BaTlSe₂ (I4̄2m, #121)
functional: r²SCAN+rVV10
magnetic moment: 0.00 μB per atom

C42Bi2O3 (P3)
functional: r²SCAN+rVV10
density: 3.14 g/cm³
energy above competing phases: 67 meV/atom
cohesive energy: 7.27 eV/atom

RbNiO2 (I-42d)
functional: r2SCAN
magnetic moment: 0.00 μB per atom

Pd₆GdLa (Fm3̄m, #225)
functional: r2SCAN
density: 10.81 g/cm³
energy above competing phases: -1 meV/atom
cohesive energy: 4.91 eV/atom
states at Fermi level: 0.24 per eV per atom

MnCs₃O₃ (P1̄, #2)
functional: r2SCAN
volume: 24.5 Å³ per atom

YNaS₂ (R3̄m, #166)
functional: HSE06
computed least direct gap: 4.15 eV

Ba3MgTa2O9 (P-3m1)
functional: r2SCAN
density: 7.61 g/cm³
energy above competing phases: -69 meV/atom
cohesive energy: 6.60 eV/atom
experimental value: density = 7.637 g/cm³ (hexagonal perovskite, ceramic, X-ray density)

Cu₂CsIBr₂ (Cmcm, #63)
functional: HSE06
computed band gap: 3.23 eV

Cr₅Ag₄S₁₀ (C2/m, #12)
functional: r²SCAN+rVV10
volume: 19.0 Å³ per atom

CrFeCsTe₃ (Cmcm, #63)
functional: HSE06
computed band gap: 0.00 eV

ZnTlBr₄ (P3̄, #147)
functional: r²SCAN+rVV10
computed least direct gap: 1.21 eV

Cr₂GeS₄ (Ima2, #46)
functional: r2SCAN
largest atomic moment: 2.84 μB
magnetisation: 0.53 T
lead of parallel spins over the best other order: 11 meV per magnetic atom

HgAs₂O₆ (P3̄1m, #162)
functional: PBE
bulk modulus: 122 GPa

AlHTe (Pmn2₁, #31)
functional: HSE06
computed least direct gap: 3.27 eV
density: 3.09 g/cm³
energy above competing phases: 35 meV/atom

Na₆Si₂O₈ (P1, #1), compare: mixture
functional: LDA
volume in LDA: 11.67 Å³ per atom
formation energy in LDA: -2.240 eV per atom

GeAs (R3m)
functional: r²SCAN+D4
volume: 24.3 Å³ per atom

ScCu₃Sr₄O₈ (I4/m, #87)
functional: a study of an altermagnet's splitting in HSE06 (with r²SCAN+U's k-mesh correction)
remark: from a coarse k-mesh
mean altermagnetic splitting in HSE06: 0.119 eV

HfSeS (R-3m)
functional: HSE06
computed band gap: 1.27 eV

Sr2YNbO6 (P21/c)
functional: HSE06
computed least direct gap: 4.92 eV
experimental value: band gap = 3.9 eV (powder, diffuse reflectance)

HfTiAl (P63/mmc)
functional: r2SCAN
formation energy: -0.29 eV per atom

Sr2TaMoO6 (I4/m)
functional: r²SCAN+rVV10
magnetic moment: 0.00 μB per atom

LiBeCl3 (C2)
functional: r2SCAN
volume: 21.2 Å³ per atom

Al₂CoRe (Fm3̄m, #225)
functional: r2SCAN
density: 9.62 g/cm³
energy above competing phases: 270 meV/atom
cohesive energy: 5.04 eV/atom
states at Fermi level: 0.80 per eV per atom

YB₆ (Pm3̄m, #221)
functional: r2SCAN
shear modulus: 86 GPa
Young's modulus: 223 GPa
experimental value: Young's modulus = 383 GPa

GaZnPt (P4/nmm, #129)
functional: r2SCAN
volume: 17.3 Å³ per atom

Mn₃Sr₇F₂₀ (R3̄m, #166)
functional: r²SCAN+U
largest atomic moment: 4.24 μB
magnetisation: 0.00 T
lead of parallel spins over the best other order: -2 meV per magnetic atom

SrLiAs (Pnma, #62)
functional: r²SCAN+rVV10
density: 4.10 g/cm³
energy above competing phases: -68 meV/atom
cohesive energy: 3.43 eV/atom

CsCl-type TlCa (Pm3̄m, #221)
functional: PBE
density: 6.84 g/cm³
energy above competing phases: -98 meV/atom
cohesive energy: 2.40 eV/atom
states at Fermi level: 0.51 per eV per atom

Ni₆MnGe (Fm3̄m, #225)
functional: r2SCAN
magnetic moment: 0.80 μB per atom

Cu₃KO₂ (R3̄m, #166)
functional: r2SCAN
density: 4.40 g/cm³
energy above competing phases: 108 meV/atom
cohesive energy: 3.73 eV/atom

CsB₃H₈ (Cmcm, #63)
functional: r2SCAN
volume: 11.7 Å³ per atom
experimental value: CsB3H8 (Ama2): volume = 11.91 Å³/atom (diffraction)

rhombohedral CrCl₃ (R3̄, #148)
functional: r²SCAN+rVV10
density: 2.98 g/cm³
energy above competing phases: -301 meV/atom
cohesive energy: 3.51 eV/atom
experimental value: CrCl3 (hexagonal): density = 2.87 g/cm³ (298 K); CrCl3 (phase not stated): cohesive energy = 3.19 eV per atom (heats of formation)